Calculated properties

r2SCANh gives the sodium vanadium oxide NaV₃O₇ (Pnma, No. 62) a computed smallest direct band-gap energy Eg,dir of 1.74 eV, a volumetric mass density of 3.48 g cm⁻³ and a ΔE vs. competing phases of 25 meV per atom.
hybrid DFT (HSE06) gives Ga(SH)S (Pca2₁, No. 29) a computed smallest direct band-gap energy Eg,dir of 3.50 eV.
hybrid DFT (HSE06) gives the lead titanium oxide Pb₃TiO₅ (P2₁, No. 4) a computed smallest direct band-gap energy Eg,dir of 3.82 eV, a computed fundamental gap including spin–orbit effects of 3.44 eV, a volumetric mass density of 7.33 g cm⁻³ and a ΔE vs. competing phases of 19 meV per atom.
r2SCAN+U+rVV10 gives the nickel manganese oxide Ni₂Mn₃O₈ (Pmn2₁, No. 31) a computed smallest direct band-gap energy Eg,dir of 1.98 eV.
hybrid DFT (HSE06) predicts that the strontium cobalt fluoride SrCo₂F₆ (P3̄1m, No. 162) has a computed smallest direct band-gap energy Eg,dir of 5.07 eV and a computed fundamental gap including spin–orbit effects of 5.05 eV.
hybrid DFT (HSE06) predicts that CuC₆O₄N₆H₄ (P2₁/c, No. 14) has a computed smallest direct band-gap energy Eg,dir of 4.70 eV.
hybrid DFT (HSE06) predicts that MgHgTeSe (R3m, No. 160) has a computed smallest direct band-gap energy Eg,dir of 1.04 eV and a computed fundamental gap including spin–orbit effects of 0.74 eV.
r2SCAN+rVV10 predicts that ZnAlON (Pmc2₁, No. 26) has a computed smallest direct band-gap energy Eg,dir of 2.88 eV.
r2SCANh gives LiIn(CN2)2 (Pbcn) a computed smallest direct band-gap energy Eg,dir of 4.23 eV, a computed fundamental gap including spin–orbit effects of 4.23 eV, a volumetric mass density of 3.55 g cm⁻³ and a ΔE vs. competing phases of -21 meV per atom.
hybrid DFT (HSE06) predicts that AgIn₂AsTe₂ (I4̄m2, No. 119) has a computed smallest direct band-gap energy Eg,dir of 0.51 eV.
HSEsol gives Ag2CuPTe4 (I-4) a computed smallest direct band-gap energy Eg,dir of 0.67 eV, a computed fundamental gap including spin–orbit effects of 0.45 eV, a volumetric mass density of 6.14 g cm⁻³ and a ΔE vs. competing phases of 56 meV per atom.
r2SCAN0 gives the calcium tin oxide Ca₃Sn₂O₇ (Cmc2₁, No. 36) a computed smallest direct band-gap energy Eg,dir of 5.91 eV, a volumetric mass density of 5.08 g cm⁻³ and a ΔE vs. competing phases of 23 meV per atom.
hybrid DFT (HSE06) predicts that Ag2BeSnTe4 (I-4) has a computed smallest direct band-gap energy Eg,dir of 1.16 eV.
hybrid DFT (HSE06) gives the sodium tantalum nitride Na₄TaN₃ (Ibca, No. 73) a computed smallest direct band-gap energy Eg,dir of 2.72 eV.
hybrid DFT (HSE06) predicts that SrCu2O2 (I41/amd) has a computed smallest direct band-gap energy Eg,dir of 3.19 eV and a computed fundamental gap including spin–orbit effects of 3.14 eV. Experiment gives SrCu2O2 (I41/amd) a band gap of 3.3 eV and a band gap of 3.3 eV (tetragonal, direct).
hybrid DFT (HSE06) predicts that Ca2Hf7O16 (R-3) has a computed smallest direct band-gap energy Eg,dir of 6.03 eV, a computed fundamental gap including spin–orbit effects of 6.00 eV, a volumetric mass density of 8.63 g cm⁻³ and a ΔE vs. competing phases of -1 meV per atom. When Ca2Hf7O16 (R-3) is measured, the density is 8.346 g/cm³ (powder).
DFT (r2SCAN) gives the magnesium cadmium oxide MgCd₃O₄ (P4̄3m, No. 215) a computed smallest direct band-gap energy Eg,dir of 0.85 eV.
hybrid DFT (HSE06) gives the aluminum tantalum oxide AlTaO₄ (C2/m, No. 12) a computed smallest direct band-gap energy Eg,dir of 6.11 eV.
hybrid DFT (HSE06) predicts that BiGeTe₃ (P3̄1m, No. 162) has a computed smallest direct band-gap energy Eg,dir of 0.42 eV.
HSE06+D3 predicts that chalcopyrite BeSiAs2 (I-42d) has a computed smallest direct band-gap energy Eg,dir of 1.56 eV, a computed fundamental gap including spin–orbit effects of 1.45 eV, a volumetric mass density of 4.28 g cm⁻³ and a ΔE vs. competing phases of -117 meV per atom.
hybrid DFT (HSE06) predicts that litharge (PbO) has a computed smallest direct band-gap energy Eg,dir of 3.23 eV. Experiment gives PbO (P4/nmm) a smallest direct gap of 2.84 eV (300 K, optical absorption).
hybrid DFT (HSE06) gives the strontium gallium nitride Sr₃Ga₃N₅ (P1̄, No. 2) a computed smallest direct band-gap energy Eg,dir of 2.62 eV and a computed fundamental gap including spin–orbit effects of 2.62 eV.
hybrid DFT (HSE06) predicts that Ga(NO₂)(NO₃)₄ (C2, No. 5) has a computed smallest direct band-gap energy Eg,dir of 3.72 eV and a computed fundamental gap including spin–orbit effects of 3.71 eV.
hybrid DFT (HSE06) gives monoclinic Sr₂ZnWO₆ a computed smallest direct band-gap energy Eg,dir of 4.78 eV and a computed fundamental gap including spin–orbit effects of 4.50 eV.
hybrid DFT (HSE06) predicts that the mercury gold selenide HgAu₂Se₂ (C2/m, No. 12) has a computed smallest direct band-gap energy Eg,dir of 1.98 eV.
hybrid DFT (HSE06) gives Zn₂GeSe₄ (I4̄2m, No. 121) a computed smallest direct band-gap energy Eg,dir of 2.53 eV.
hybrid DFT (HSE06) gives the zinc indium oxide Zn₃In₂O₆ (P1, No. 1) a computed smallest direct band-gap energy Eg,dir of 2.43 eV and a computed fundamental gap including spin–orbit effects of 2.41 eV. Experimentally, Zn3In2O6 (lamellar, wurtzite-type ZnO slabs interspersed with InO3 lamella, R-3m) has a band gap of 2.6 eV.
hybrid DFT (HSE06) gives Cd2Ti3O8 (C2/m) a computed smallest direct band-gap energy Eg,dir of 4.31 eV, a computed fundamental gap including spin–orbit effects of 4.18 eV, a volumetric mass density of 5.29 g cm⁻³ and a ΔE vs. competing phases of 4 meV per atom.
hybrid DFT (HSE06) predicts that Ag4ZnSi2S7 (Cc) has a computed smallest direct band-gap energy Eg,dir of 2.85 eV, a computed fundamental gap including spin–orbit effects of 2.50 eV, a volumetric mass density of 4.31 g cm⁻³ and a ΔE vs. competing phases of 12 meV per atom.
hybrid DFT (HSE06) gives PbBr2 (P-3m1) a computed smallest direct band-gap energy Eg,dir of 3.37 eV and a computed fundamental gap including spin–orbit effects of 2.71 eV. Measurements on PbBr2 (Pnma) find an optical gap of 3.93 eV (8 K, two-photon excitation spectroscopy) and a band gap of 4.1 eV (8 K, two-photon excitation spectroscopy).
r2SCAN+rVV10 predicts that the gallium telluride Ga₇Te₁₀ (R32, No. 155) has a computed smallest direct band-gap energy Eg,dir of 1.18 eV.
hybrid DFT (HSE06) predicts that the potassium barium bromide K₆BaBr₈ (Fm3̄m, No. 225) has a computed smallest direct band-gap energy Eg,dir of 5.76 eV.